Simulation summary

Calculations on RbHS (P21/m) with B1WC yield a theoretical max. energy gap near E<sub>F</sub> of 4.277 eV and a theoretical occupied-unoccupied gap of 4.277 eV.
Calculations on Hf5S8Se2 (P3m1) with HSE06+D3(BJ) yield a theoretical max. energy gap near E<sub>F</sub> of 1.205 eV and a theoretical occupied-unoccupied gap of 1.205 eV. Measurements on HfS1.6Se0.4 (alloy, P-3m1) find a band gap of 1.73 eV (300 K, optical absorption edge).
Calculations on Sb<sub>2</sub>Se<sub>2</sub>Te (R3m, #160) with DFT-LDA yield a theoretical max. energy gap near E<sub>F</sub> of 0.273 eV and a theoretical occupied-unoccupied gap of 0.273 eV.
With HSEsol, we obtain for a neutral scandium antisite on the indium site in ScCd<sub>3</sub>InO<sub>6</sub> (R3m, #160) (periodic cell with 44 atoms) a theoretical max. energy gap near E<sub>F</sub> of 1.838 eV and a theoretical occupied-unoccupied gap of 1.838 eV.
With N12-SX, we obtain for Na2Li2ZrO4 (C2/m) a theoretical max. energy gap near E<sub>F</sub> of 5.176 eV and a theoretical occupied-unoccupied gap of 5.176 eV.
Calculations on a silicon dopant on an aluminum site (site 1 of 2) in Al<sub>2</sub>TaNbO<sub>8</sub> (Cm, #8) (1 of 8 replaced) with hybrid DFT (HSE06) (remark: doubtful: the cells may be in different spin or electronic states, so their differences needn't come from the stated change) yield a theoretical max. energy gap near E<sub>F</sub> of 4.327 eV, a total spin moment m<sub>s</sub> of the cell of 0.000 μB and a maximum local spin moment of 0.220 μB.
With DFT-LDA, we obtain for a carbon dopant on a nitrogen site in Zn<sub>4</sub>P<sub>6</sub>N<sub>12</sub>Se (I-43m, #217) (1 of 24 replaced) a theoretical max. energy gap near E<sub>F</sub> of 3.057 eV and a theoretical occupied-unoccupied gap of 0.699 eV.
With HSE06+D3(BJ), we obtain for Te substituting for S in 2H-SnS2 (P-3m1) (1 in 18) a theoretical max. energy gap near E<sub>F</sub> of 1.820 eV and a theoretical occupied-unoccupied gap of 1.820 eV. In the lab, undoped SnS2 (CdI2 type, P-3m1) shows a band gap of 2.22 eV (single crystal, 300 K, indirect, allowed transitions, optical absorption).
Calculations on an aluminum dopant on a boron site (site 1 of 2) in Ga<sub>3</sub>B<sub>4</sub>P<sub>7</sub> (I-4m2, #119) (12.5% Al doping) with PBEsol+D3(BJ) yield a theoretical max. energy gap near E<sub>F</sub> of 0.304 eV and a theoretical occupied-unoccupied gap of 0.304 eV.
Calculations on an yttrium dopant on a strontium site (12-fold site) in Sr<sub>2</sub>Ta<sub>2</sub>O<sub>7</sub> (Cmcm, #63) (1 of 8 replaced) with hybrid DFT (HSE06) yield a theoretical max. energy gap near E<sub>F</sub> of 4.393 eV and a theoretical occupied-unoccupied gap of 0.000 eV. In the lab, undoped Sr2Ta2O7 (Cmcm) shows a band gap of 4.6 eV.
With hybrid DFT (HSE06), we obtain for a zinc dopant on a gallium site in In<sub>2</sub>GaAlSb<sub>4</sub> (P-4m2, #115) (1 of 4 replaced) a theoretical max. energy gap near E<sub>F</sub> of 0.549 eV and a theoretical occupied-unoccupied gap of 0.000 eV.
Calculations on an iron dopant on a tantalum site in thoreaulite (Ta<sub>2</sub>SnO<sub>6</sub>) (1 of 8 replaced) with hybrid DFT (HSE06) (remark: doubtful) yield a theoretical max. energy gap near E<sub>F</sub> of 0.574 eV.
Calculations on a selenium dopant on a sulfur site in rhombohedral β-CuCNS (1 of 8 replaced) with hybrid DFT (HSE06) yield a theoretical max. energy gap near E<sub>F</sub> of 3.435 eV and a theoretical occupied-unoccupied gap of 3.435 eV. When undoped CuCNS (beta, hexagonal (rhombohedral), R3m) is measured, the band gap is 3.6 eV (powder, UV-visible absorption).
Calculations on a zinc dopant on a lithium site (site 1 of 2) in NaLi<sub>2</sub>InF<sub>6</sub> (R3, #146) (1 of 8 replaced) with hybrid DFT (HSE06) yield a theoretical max. energy gap near E<sub>F</sub> of 6.700 eV and a theoretical occupied-unoccupied gap of 0.000 eV.
Calculations on Br substituting for Cl in Sn2F3Cl (P213) (1 in 4) with hybrid DFT (HSE06) yield a theoretical max. energy gap near E<sub>F</sub> of 4.342 eV and a theoretical occupied-unoccupied gap of 4.342 eV.
Calculations on a cadmium dopant on a silicon site in zircon-type ZrSiO<sub>4</sub> (1 of 6 replaced) with hybrid DFT (HSE06) yield a theoretical max. energy gap near E<sub>F</sub> of 3.050 eV, a theoretical occupied-unoccupied gap of 2.329 eV, a total spin moment m<sub>s</sub> of the cell of 2 μB and a maximum local spin moment of 0.511 μB. As measured, undoped ZrSiO4 (I41/amd) has a band gap of 7.1 eV (estimate from synchrotron-excited luminescence spectra).
With DFT (r2SCAN), we obtain for K<sub>2</sub>LiBO<sub>3</sub> (C2, #5) a theoretical max. energy gap near E<sub>F</sub> of 4.483 eV and a theoretical occupied-unoccupied gap of 4.483 eV.
Calculations on Ca<sub>2</sub>BiSbO<sub>6</sub> (R-3, #148) with HISS yield a theoretical max. energy gap near E<sub>F</sub> of 4.476 eV, a theoretical occupied-unoccupied gap of 4.476 eV, a VRH shear modulus G of 70.21 GPa, a modulus of elasticity (Hill average) of 181.1 GPa, a single-crystal elastic constant C11 of 269.3 GPa and a single-crystal elastic constant C12 of 119.8 GPa.
With r2SCAN+rVV10, we obtain for Pt substituting for Co (site 1 of 2) in Ca3Co2O6 (R-3c) (1 in 8) a theoretical max. energy gap near E<sub>F</sub> of 0.533 eV. When Ca3Co2O6 (R-3c) is measured, the band gap is 1.35 eV (film, UV-visible absorption).
With GW (G0W0 from r2SCAN), we obtain for a nitrogen dopant on an oxygen site (site 2 of 2) in CaSn<sub>2</sub>O<sub>3</sub> (Pnma, #62) (4.17% N doping) (remark: doubtful) a theoretical max. energy gap near E<sub>F</sub> of 1.211 eV.
Calculations on a neutral hydrogen interstitial defect in HfSn<sub>3</sub>O<sub>8</sub> (Immm, #71) (periodic cell with 24 atoms) with hybrid DFT (HSE06) yield a theoretical max. energy gap near E<sub>F</sub> of 3.312 eV and a theoretical occupied-unoccupied gap of 0.000 eV.
Calculations on an arsenic dopant on a phosphorus site (site 4 of 4) in In<sub>2</sub>GaBP<sub>4</sub> (Pm, #6) (1 of 16 replaced) with hybrid DFT (HSE06) yield a theoretical max. energy gap near E<sub>F</sub> of 0.897 eV and a theoretical occupied-unoccupied gap of 0.897 eV.
With hybrid DFT (HSE06), we obtain for ZrGeSiN4 (I212121) a theoretical max. energy gap near E<sub>F</sub> of 3.784 eV and a theoretical occupied-unoccupied gap of 3.784 eV.
With hybrid DFT (HSE06), we obtain for a neutral gallium antisite on the indium site (site 1 of 2) in In<sub>2</sub>Ga<sub>4</sub>BP<sub>7</sub> (Cm, #8) (periodic cell with 28 atoms) a theoretical max. energy gap near E<sub>F</sub> of 1.560 eV and a theoretical occupied-unoccupied gap of 1.560 eV.